Calculated properties

- Cu2RhSeS2 in C2/m: r²SCAN V/N 18.0 Å³ per atom
- Cu6Ga2Pt in C2/c, no. 15: r²SCAN V/N 12.8 Å³ per atom
- F2OSn2 in P4_2/nmc, no. 137: r²SCAN V/N 17.3 Å³ per atom [observed: F2OSn2 (C2/m): volume = 18.87 Å³/atom (diffraction)]
- AgAu5Ga in P4/mmm, no. 123: r²SCAN V/N 18.0 Å³ per atom
- P5Pd5Sr4 in Cmcm, no. 63: r²SCAN V/N 20.3 Å³ per atom [observed: volume = 20.08 Å³/atom (diffraction)]
- BiCl8CsZn2 in R-3, no. 148: r2SCAN+rVV10 V/N 27.4 Å³ per atom
- C2In3La9 in P-3m1, no. 164: r²SCAN V/N 30.1 Å³ per atom
- Tl2MnI2Br4 in C2/m: r2SCAN+U+rVV10 V/N 31.9 Å³ per atom
- AuNb5Pt4 in P4/mmm, no. 123: r²SCAN V/N 16.4 Å³ per atom
- Al5Ni2Zr in I4/mmm, no. 139: r²SCAN V/N 14.5 Å³ per atom
- Fr2KPuBr6 in Fm-3m: r2SCAN+rVV10 V/N 41.1 Å³ per atom
- Ca5Mg4Rh4 in I4/m, no. 87: r²SCAN V/N 22.2 Å³ per atom
- Al3FeSi2Y3 in P-62m, no. 189: r²SCAN V/N 19.1 Å³ per atom
- K2PuI4Br2 in C2/m: r2SCAN+rVV10 V/N 39.7 Å³ per atom
- CuGaLaNiSn in P4/nmm, no. 129: r²SCAN V/N 19.4 Å³ per atom
- Ba2MgSbO6 in R-3m: r²SCAN V/N 14.4 Å³ per atom
- Nb2V4W3 in P-3m1: r²SCAN V/N 15.1 Å³ per atom
- CeNi2Zn in P6_3/mmc, no. 194: r²SCAN V/N 15.4 Å³ per atom [observed: volume = 15.09 Å³/atom (293 K, diffraction)]
- Cl2Na5S4Sb in Amm2, no. 38: r2SCAN+rVV10 V/N 25.2 Å³ per atom
- La3SeI7 in P3m1: r2SCAN+rVV10 V/N 44.9 Å³ per atom
- C2H4LiNaO5 in P-1, no. 2: r2SCAN+rVV10 V/N 10.0 Å³ per atom
- Tl2UBr6 in P-1: r2SCAN+rVV10 V/N 34.0 Å³ per atom
- NbTe2 in Fmm2: r2SCAN+rVV10 V/N 28.1 Å³ per atom [observed: NbTe2 (C2/m): volume = 26.20 Å³/atom (diffraction)]
- Te6Tl9Y in I4/m, no. 87: r2SCAN+rVV10 V/N 32.4 Å³ per atom
- Pt2NiIn in P4/mmm: r²SCAN V/N 15.2 Å³ per atom
- In5MgSn in P4/mmm, no. 123: r²SCAN V/N 26.5 Å³ per atom
- AlCr2O6Sc in R3, no. 146: r2SCAN+U V/N 9.9 Å³ per atom
- NbRhRuTa in I-4m2, no. 119: r²SCAN V/N 15.7 Å³ per atom
- Au4Pd3Sc in Immm, no. 71: r²SCAN V/N 16.6 Å³ per atom
- CaHf2N6Zr3 in C2/m, no. 12: r²SCAN V/N 12.2 Å³ per atom
- Ca2Ga7Rh in P-4m2, no. 115: r²SCAN V/N 18.9 Å³ per atom
- KLiO6P2 in C2/c, no. 15: r²SCAN V/N 14.0 Å³ per atom [observed: volume = 14.09 Å³/atom (diffraction)]